Crystal & Space group & Case & Method & Remark & Result & experimental value \\
\hline
Ti3W3Ir2 & Pmm2 & - & PBEsol & - & density of states within about 0.2 eV of the Fermi level 0.616 states/eV per atom & - \\
Li$_2$AgSb & Fm$\bar{3}$m & - & PBE & - & density of states within about 0.2 eV of the Fermi level 0.278 states/eV per atom; mean Fermi velocity 6.635 10⁵ m/s & - \\
HfMoN$_2$ & P$\bar{6}$m2 & +1.5% biaxial strain in the (0001) plane & r2SCAN & - & density of states within about 0.2 eV of the Fermi level 0.582 states/eV per atom; mean Fermi velocity 3.041 10⁵ m/s & - \\
BaSnCO & P3m1 & at 1 GPa & PBE & - & density of states within about 0.2 eV of the Fermi level 0.018 states/eV per atom & - \\
SnCdSTe & Pmn2$_1$ & - & rev-vdW-DF2 & - & density of states within about 0.2 eV of the Fermi level 0.073 states/eV per atom & - \\
HfMo$_3$N$_4$ & P2/m & - & PBE & - & density of states within about 0.2 eV of the Fermi level 0.449 states/eV per atom & - \\
Ni$_3$FeSi$_4$ & R3 & - & r2SCAN & - & density of states within about 0.2 eV of the Fermi level 0.359 states/eV per atom & - \\
Ni & Im-3m & - & PBE & - & density of states within about 0.2 eV of the Fermi level 1.635 states/eV per atom; mean Fermi velocity 2.697 10⁵ m/s; spin polarisation near the Fermi level -68.58 %; largest spin moment on one atom 0.613 μB & Ni (Fm-3m): ordered moment 0.62 μB (for Ni, neutron scattering) \\
Pb2HfTaO6 & P4/mmm & +0.5% biaxial strain in the (001) plane & PBEsol & - & density of states within about 0.2 eV of the Fermi level 0.329 states/eV per atom; energy relative to the unstrained cell 0.698 meV/atom; mean in-plane stress, positive in tension 1.981 GPa & - \\
KYCu$_2$O$_4$ & Amm2 & - & PBEsol & - & density of states within about 0.2 eV of the Fermi level 0.259 states/eV per atom; spin polarisation near the Fermi level 15.22 % & - \\
GaSb & P4/mmm & - & PBE & - & density of states within about 0.2 eV of the Fermi level 0.414 states/eV per atom & - \\
NaCl-type CdTe & - & - & rev-vdW-DF2 & - & density of states within about 0.2 eV of the Fermi level 0.445 states/eV per atom; mean Fermi velocity 5.522 10⁵ m/s & - \\
VS$_2$ & P$\bar{3}$m1 & - & PBE & - & density of states within about 0.2 eV of the Fermi level 0.689 states/eV per atom; mean Fermi velocity 3.389 10⁵ m/s & - \\
TaW3 & Ama2 & +0.75% uniaxial strain along [001] & PBE & - & density of states within about 0.2 eV of the Fermi level 0.649 states/eV per atom; energy relative to the unstrained cell 0.585 meV/atom; uniaxial stress, positive in tension 1.644 GPa & - \\
AgCrSeTe & R3m & - & PBE & - & density of states within about 0.2 eV of the Fermi level 0.437 states/eV per atom; mean Fermi velocity 3.664 10⁵ m/s; spin polarisation near the Fermi level 97.59 %; largest spin moment on one atom 2.869 μB & - \\
TaTi$_2$W$_4$Al & P4/mmm & - & LDA (VWN) & - & density of states within about 0.2 eV of the Fermi level 1.179 states/eV per atom & - \\
Pt & Fm-3m & - & PBEsol & - & density of states within about 0.2 eV of the Fermi level 1.793 states/eV per atom; mean Fermi velocity 4.345 10⁵ m/s; shear modulus (Hill average) 65.61 GPa; Young's modulus (Hill average) 183.1 GPa; elastic constant C11 358.5 GPa; elastic constant C12 256.5 GPa & shear modulus 64 GPa (fcc), Young's modulus 172 GPa (fcc), C11 346.7 GPa (cubic, single crystal), C12 250.7 GPa (single crystal, 300 K) \\
Ta & Im$\bar{3}$m & - & PBEsol & - & density of states within about 0.2 eV of the Fermi level 1.289 states/eV per atom; mean Fermi velocity 6.196 10⁵ m/s; shear modulus (Hill average) 72.24 GPa; Young's modulus (Hill average) 193.9 GPa; elastic constant C11 284.1 GPa; elastic constant C12 165.3 GPa & shear modulus 69 GPa (annealed), Young's modulus 188 GPa (bcc), C11 260.9 GPa (single crystal, 298 K), C12 157.4 GPa (single crystal, 300 K, adiabatic) \\
HfTa$_2$ZrSi$_4$ & Pmm2 & - & PBE & - & density of states within about 0.2 eV of the Fermi level 0.456 states/eV per atom & - \\
HfO6RuSr2 & I4/m, tetragonal & uniaxial [110] strain of +1.2% & revPBE & - & density of states within about 0.2 eV of the Fermi level 0.281 states/eV per atom; spin polarisation near the Fermi level -98.86 %; largest spin moment on one atom 1.347 μB & - \\
Ti$_3$W$_4$ & Fmmm & -1.6% uniaxial strain along [001] & PBE & - & density of states within about 0.2 eV of the Fermi level 1.203 states/eV per atom; energy relative to the unstrained cell 2.596 meV/atom; uniaxial stress, positive in tension -3.107 GPa & - \\
CuO & - & sheet & PBE & - & density of states within about 0.2 eV of the Fermi level 0.546 states/eV per atom & - \\
rock-salt NbC & Fm-3m & -3% biaxial strain in the (111) plane & r2SCAN & - & density of states within about 0.2 eV of the Fermi level 0.343 states/eV per atom; mean Fermi velocity 8.566 10⁵ m/s; energy relative to the unstrained cell 41.01 meV/atom; mean in-plane stress, positive in tension -20.01 GPa & - \\
InBPSb & Pmm2 & - & r2SCAN+rVV10 & - & density of states within about 0.2 eV of the Fermi level 0.445 states/eV per atom & - \\
CdSn$_3$S$_4$ & P4mm & at 2 GPa & rev-vdW-DF2 & - & density of states within about 0.2 eV of the Fermi level 0.170 states/eV per atom & - \\
CaCd4La & F-43m & - & AM05 & - & density of states within about 0.2 eV of the Fermi level 0.493 states/eV per atom & - \\
MnFe$_3$Ni$_4$ & I4/mmm & +1.5% uniaxial strain along [001] & PBE & - & density of states within about 0.2 eV of the Fermi level 0.939 states/eV per atom; spin polarisation near the Fermi level -18.15 %; largest spin moment on one atom 2.882 μB; energy relative to the unstrained cell 1.233 meV/atom; uniaxial stress, positive in tension 1.779 GPa & - \\
CsCl-type TaMo & - & +0.5% biaxial strain in the (111) plane & PBE & - & density of states within about 0.2 eV of the Fermi level 0.636 states/eV per atom; mean Fermi velocity 7.443 10⁵ m/s; energy relative to the unstrained cell 0.651 meV/atom; mean in-plane stress, positive in tension 1.373 GPa & - \\
ordered Zr$_{0.5}$Hf$_{0.5}$S$_2$ & P$\bar{6}$m2 & - & PBE & doubtful & density of states within about 0.2 eV of the Fermi level 0.142 states/eV per atom & - \\
MnS$_2$ & Pnnm & -1.5% uniaxial strain along [100] & PBEsol & - & density of states within about 0.2 eV of the Fermi level 0.283 states/eV per atom; largest spin moment on one atom 1.062 μB; energy relative to the unstrained cell 2.477 meV/atom; uniaxial stress, positive in tension -3.865 GPa & unstrained MnS2 (pyrite, Pa-3): ordered moment 5 μB (for Mn) \\
Fe & Fm$\bar{3}$m & - & PBE & - & density of states within about 0.2 eV of the Fermi level 1.581 states/eV per atom; mean Fermi velocity 3.673 10⁵ m/s; spin polarisation near the Fermi level 14.55 % & - \\
calcite-type VBO3 & R-3c & -0.5% biaxial strain in the (0001) plane & revPBE & - & density of states within about 0.2 eV of the Fermi level 0.410 states/eV per atom; spin polarisation near the Fermi level 100 %; largest spin moment on one atom 1.870 μB & - \\